Crystal	Space group	Method	Volume [Å³/atom]	expt.
YNi₂Te₃	P2₁/m, No. 11	r²SCAN	24.9	-
La₂Ni₃AuAs₄	P-4m2, No. 115	r²SCAN	18.1	-
Pt₅Ga₃	Pbam, No. 55	r²SCAN	14.9	Pt5Ga3 (Cmmm): volume 14.74 Å³/atom (diffraction)
Na(H₂SeO₃)(HSeO₃)	Pc, No. 7	r²SCAN	12.5	-
Tl₂CeAcS₄	P2/m, No. 10	r2SCAN+rVV10	29.5	-
Ba₄PdAg₂	C2/m, No. 12	r²SCAN	40.5	-
Zn₂In₃Ga₇	P2/m, No. 10	r²SCAN	20.3	-
K₃TaTe₃S	R3m, No. 160	r2SCAN+rVV10	36.0	-
Ti₄GeC₂As	P-6m2, No. 187	r²SCAN	13.3	-
C17H9F4N	P-1	r2SCAN+rVV10	9.7	-
Nb₂VB₂	P4/mbm, No. 127	r²SCAN	11.8	-
Y₄Bi₂PSe	P2/m, No. 10	r2SCAN+rVV10	26.9	-
CaLa₆Mg₅	Cmmm, No. 65	r²SCAN	32.7	-
MgZrSn	Pnma, No. 62	r²SCAN	22.0	-
Ir4Si5	P-4c2	r²SCAN	14.9	-
K₂NaSbF₆	P2₁/c, No. 14	r²SCAN	16.6	-
Rb2PuZrSe4	P2/m	r2SCAN+rVV10	29.2	-
C12H16N2O3	P-1	r2SCAN+rVV10	8.5	-
HfVAl₆	P4/mmm, No. 123	r²SCAN	15.7	-
C₁₄H₁₀HgN₆S₂	C2/c, No. 15	r2SCAN+rVV10	12.2	-
Mg₄Au	I4/m, No. 87	r²SCAN	20.3	-
CuTi(PO₄)₂	P1, No. 1	r²SCAN	12.0	-
MgNi₂Si₂	I4/mmm, No. 139	r²SCAN	13.8	-
Cs₂OsF₆	I4/mmm, No. 139	r²SCAN	20.6	-